Computed values

tetragonal La2SnTe3 [P4_2/nmc]
functional: HSEsol
computed E_g: 0.32 eV

elpasolite Cs2KFeF6
functional: spin-polarised G₀W₀@r2SCAN (with PBE+U's spin-orbit coupling added)
splitting between majority- and minority-spin CBMs in r²SCAN-based G0W0 with spin-orbit interaction: 2.19 eV
G0W0 quasiparticle band gap including spin-orbit coupling (r2SCAN starting point): 6.59 eV
E(lowest empty d) − E_CBM (G₀W₀/r²SCAN + SOC): 0.00 eV

orthorhombic Ba4CaPtIn2 [Fmmm]
functional: r2SCAN meta-GGA
computed E_g: 0.00 eV

Sr4Fe2O7 [C2/m]
functional: r2SCAN+U
computed direct band gap: 1.74 eV

RaHfO3 [Pm-3m]
functional: GGA-PBEsol
V/N: 14.8 Å3/atom

cubic CrOs [Pm-3m]
functional: r2SCAN meta-GGA
formation energy from the elements: 0.21 eV per atom

rhombohedral KClF2 [R-3m]
functional: GGA-PBE
formation energy from the elements: -1.71 eV per atom

monoclinic SrCaFe2O5 [Cc]
functional: r2SCAN+U
net magnetic moment μ: 0.00 Bohr magnetons per atom

rhombohedral W4B2C3 [R-3m]
functional: r2SCAN meta-GGA
formation energy from the elements: -0.20 eV per atom

cubic K2Sn2O3
functional: DD-r2SCANH with spin-orbit coupling
offset of the lowest direct gap above the band gap computed with DD-r²SCANH: 0.02 eV

tetragonal hafnium nitride bromide [P4/nmm]
functional: r2SCAN+D4
V/N: 19.3 Å3/atom
experimental value: HfNBr (Pmmn): volume = 21.12 Å³/atom (diffraction)

tetragonal Cs2ZnMn2Se4 [P4_2/nnm]
functional: a study of an altermagnet's splitting in HSE06 (with r2SCAN+rVV10's k-mesh correction)
HSE06-calculated average altermagnetic (AM) splitting of opposite-spin bands: 0.069 eV